Calculated properties

## CdZn3S3Se (P3m1, No. 156)
PET-OMat-S (machine-learned potential) results
remark: without LO-TO splitting
highest optical phonon frequency at Γ: 324 cm-1

## EuGaO3 (C2/m, No. 12)
DFT (PBEsol) results
remark: without LO-TO splitting
highest optical phonon frequency at Γ: 624 cm-1

## WC-type WN, +1.6% uniaxial strain along [1-100]
DFT (PBE) results
remark: without LO-TO splitting
highest optical phonon frequency at Γ: 461 cm-1

## cubic CeO2, +1.5% shear strain between [110] and [001]
DFT (PBE) results
remark: without LO-TO splitting
highest optical phonon frequency at Γ: 417 cm-1
experiment: unstrained CeO2 (fluorite, Fm-3m): highest zone-centre phonon 465 cm⁻¹

## PbGe (F-43m, No. 216)
RPBE results
remark: without LO-TO splitting
highest optical phonon frequency at Γ: 160 cm-1

## NaCl-type YSb
DFT (PBEsol) results
remark: without LO-TO splitting
highest optical phonon frequency at Γ: 170 cm-1

## TiHf2TaO8 (P2)
MACE-MPA-0 (machine-learned potential) results
remark: without LO-TO splitting
highest optical phonon frequency at Γ: 712 cm-1

## Au2CuIn3Sn6 (Cm)
MACE-MPA-0 (machine-learned potential) results
remark: without LO-TO splitting
highest optical phonon frequency at Γ: 151 cm-1

## SrPbPI (Pmm2, No. 25)
PBE+D3(BJ) results
remark: without LO-TO splitting
highest optical phonon frequency at Γ: 273 cm-1

## Mn6PbGeC2 (P4/mmm, No. 123)
MACE-MPA-0 (machine-learned potential) results
remark: without LO-TO splitting
highest optical phonon frequency at Γ: 541 cm-1

## rock-salt ScS (Fm-3m)
DFT (PBE) results
remark: without LO-TO splitting
highest optical phonon frequency at Γ: 304 cm-1

## TiW (Cmmm, No. 65), +1% biaxial strain in the (001) plane
revPBE results
remark: without LO-TO splitting
highest optical phonon frequency at Γ: 235 cm-1